Simulation summary

open-framework elemental silicon (Si24), (010)-plane biaxial strain: -1% | GFN1-xTB (tight binding) (remark: without LO-TO splitting) | highest optical phonon frequency at Γ 490 cm-1; vs measured: unstrained Si (Fd-3m): highest zone-centre phonon = 520 cm⁻¹ (Raman scattering)
CdK₂O₄Ti (I-4, No. 82) | PBEsol (remark: without LO-TO splitting) | highest optical phonon frequency at Γ 747 cm-1
FeGa₅La (P4/mmm, No. 123) | r2SCAN (remark: not the ground state; doubtful; without LO-TO splitting) | highest optical phonon frequency at Γ 239 cm-1
Au₅Ni (P4/mmm, No. 123) | HSE06 (remark: without LO-TO splitting) | highest optical phonon frequency at Γ 211 cm-1
Al₃CoRe₂ (P4/mmm, No. 123) | PBEsol (remark: without LO-TO splitting) | highest optical phonon frequency at Γ 384 cm-1
CuNbRh₂ (P4/mmm, No. 123) | PET-OMat-S (machine-learned potential) (remark: without LO-TO splitting) | highest optical phonon frequency at Γ 213 cm-1
Pb4GeSn3 (Cmm2), +3.6% uniaxial strain along [001], other dimensions held | PET-MAD-S 1.6 (machine-learned potential) (remark: without LO-TO splitting) | highest optical phonon frequency at Γ 191 cm-1
Bi₂GeSeTe₃ (R3m, No. 160), (11-20)-plane biaxial strain: +1.2% | rVV10 (remark: without LO-TO splitting) | highest optical phonon frequency at Γ 166 cm-1
AlBGaP₃ (Imm2, No. 44) | MACE-MPA-0 (machine-learned potential) (remark: without LO-TO splitting) | highest optical phonon frequency at Γ 488 cm-1
AlAuNi₂ (P4/mmm, No. 123) | PBEsol (remark: without LO-TO splitting) | highest optical phonon frequency at Γ 286 cm-1
Ir₂Y₂Zn (Immm, No. 71) | PET-MAD-S 1.6 (machine-learned potential) (remark: without LO-TO splitting) | highest optical phonon frequency at Γ 208 cm-1
BeTe₄Zn₃ (P-43m, No. 215), (001)-plane biaxial strain: +1.5% | PBEsol (remark: without LO-TO splitting) | highest optical phonon frequency at Γ 421 cm-1
NbPtSi2 (P4/nmm) | PET-OMat-S (machine-learned potential) (remark: without LO-TO splitting) | highest optical phonon frequency at Γ 319 cm-1
Pb₂Se₃Te₂Zn₃ (R3m, No. 160), in the unit cell of Cd₂Zn₃Se₃Te₂ | HSE06 (remark: without LO-TO splitting) | highest optical phonon frequency at Γ 248 cm-1
dicopper oxide (Pn-3m, No. 224), (111)-plane biaxial strain: +1.5% | PBEsol (remark: without LO-TO splitting) | highest optical phonon frequency at Γ 653 cm-1; vs measured: unstrained Cu2O (cuprite, Pn-3m): highest zone-centre phonon = 605 cm⁻¹ (single crystal, infrared reflectance with Kramers-Kronig transformation)
ordered Ga₀.₂Al₀.₈As (R3m, No. 160) | PBEsol (remark: without LO-TO splitting) | highest optical phonon frequency at Γ 380 cm-1